Simulation summary

MgSnTe2 (space group R-3m) | r²SCAN+rVV10 | average volume per atom: 29.0 Å^3/atom
NaICl (space group P1) | r2SCAN meta-GGA | average volume per atom: 32.7 Å^3/atom
BeZn4Se3Te2 (space group Imm2), -1.5% uniaxial strain along [010] | r²SCAN+SOC | average volume per atom: 23.7 Å^3/atom
CaInVF6 (space group P312), -1.5% [0001] uniaxial strain | r2SCAN meta-GGA | average volume per atom: 17.5 Å^3/atom
ordered In0.25Ga0.75S (space group Pm) | DFT (PBEsol) | average volume per atom: 20.7 Å^3/atom
gallium niobate (space group Cmcm) | r²SCAN+D3(BJ) | average volume per atom: 12.4 Å^3/atom; vs lab value: GaNbO4 (C2): volume 12.59 Å³/atom (diffraction)
Rh3P2 (space group P-4m2) | DFT (PBEsol) | average volume per atom: 13.6 Å^3/atom
Ge2As2Te5 (space group P-3m1), -0.75% [11-20] uniaxial strain | rVV10 | average volume per atom: 29.0 Å^3/atom
FePd3 (space group I4/mmm) | HISS | average volume per atom: 14.5 Å^3/atom
Ca3BAsO3 (space group P63/mmc) | SevenNet-l3i5 (machine-learned potential) | average volume per atom: 17.5 Å^3/atom
RhP (space group Cmcm) | r2SCAN meta-GGA | average volume per atom: 15.4 Å^3/atom
Ga2Al3N3As2 (space group Imm2) | DFT (PBEsol) | average volume per atom: 14.7 Å^3/atom
lanthanum yttrium oxide (space group Imma) | r2SCAN meta-GGA | average volume per atom: 15.5 Å^3/atom
calcium telluride (space group Pmmn) | r2SCAN meta-GGA | average volume per atom: 47.2 Å^3/atom; vs lab value: CaTe (Fm-3m): volume 31.93 Å³/atom (diffraction)
ScAgSn2 (space group P4/mmm) | DFT-LDA | average volume per atom: 20.3 Å^3/atom
Pd2In3 (space group P-3m1), -0.8% biaxial strain in the (0001) plane | DFT (PBEsol) | average volume per atom: 19.4 Å^3/atom
Ba2InPO6 (space group Fm-3m) | SevenNet-0 (machine-learned potential) | average volume per atom: 12.9 Å^3/atom
LiZrRuAs (space group F-43m) | DFT (PBEsol) | average volume per atom: 14.6 Å^3/atom
NbIrGe (space group P-6m2) | MACE-MPA-0 (machine-learned potential) | average volume per atom: 15.5 Å^3/atom; vs lab value: NbIrGe (Pnma): volume 15.52 Å³/atom (diffraction)
In2Al2P3Sb (space group R3m), +1% biaxial strain in the (11-20) plane | r2SCAN meta-GGA | average volume per atom: 25.6 Å^3/atom
Ti8Fe2ZnCd (space group I4/mmm), -0.75% [001] uniaxial strain | r2SCAN meta-GGA | average volume per atom: 15.6 Å^3/atom
ZrSnO4 (space group Cmmm), at 8 GPa | DFT-LDA | average volume per atom: 11.7 Å^3/atom
HfZr2Se3Te3 (space group P3m1), under 4.5 GPa | r²SCAN+D3(BJ) | average volume per atom: 25.1 Å^3/atom
Sr4GeS5 (space group I4), at 2 GPa | DFT (PBEsol) | average volume per atom: 24.7 Å^3/atom